Calculated properties

compound & symmetry & system & functional & computed VBM–CBM gap [eV] & experiment \\
\hline
hexagonal YNbAs2Cl2 & P-6m2 & on the lattice of BiNbAs2Cl2 & PBE+D3(BJ) & 0.00 & - \\
monoclinic InAlNSb & Cm & on the lattice of InGaNSb & DFT (PBEsol) & 0.00 & - \\
trigonal TiSeS & P-3m1 & +1.6% uniaxial strain along [11-20] & r2SCAN meta-GGA & 0.00 & - \\
orthorhombic ordered Hf0.5Zr0.5O2 & Pmmn & - & HSE06@PBE & 6.23 & - \\
CaCdCl4 & - & sheet, +1.5% uniaxial strain in its plane, at right angles to a shortest lattice vector & HSE06 hybrid DFT & 5.46 & - \\
cubic Pb4C3Ge & P-43m & - & r²SCAN+rVV10 & 0.00 & - \\
monoclinic ZrSnSe4 & C2/m & +2% uniaxial strain along [001] & DFT-LDA & 0.00 & - \\
monoclinic Mg5Al3 & C2 & - & DFT-LDA & 0.00 & - \\
tetragonal ordered Cd0.8Hg0.2Te & I-4 & +2% biaxial strain in the (001) plane & HSE06@PBE & 0.99 & unstrained Cd0.8Hg0.2Te (alloy, F-43m): band gap 1.05 eV (300 K, optical transmission) \\
cubic K2GaBO4 & F-43m & at 7.5 GPa & r2SCAN meta-GGA & 4.57 & - \\
cubic ordered PbTe0.75Se0.25 & Pm-3m & +2% uniaxial strain along [110], other dimensions held & DFT (PBEsol) & 0.00 & - \\
Sr2VNbO6 & P4/mmm & - & DFT (PBEsol) & 0.00 & - \\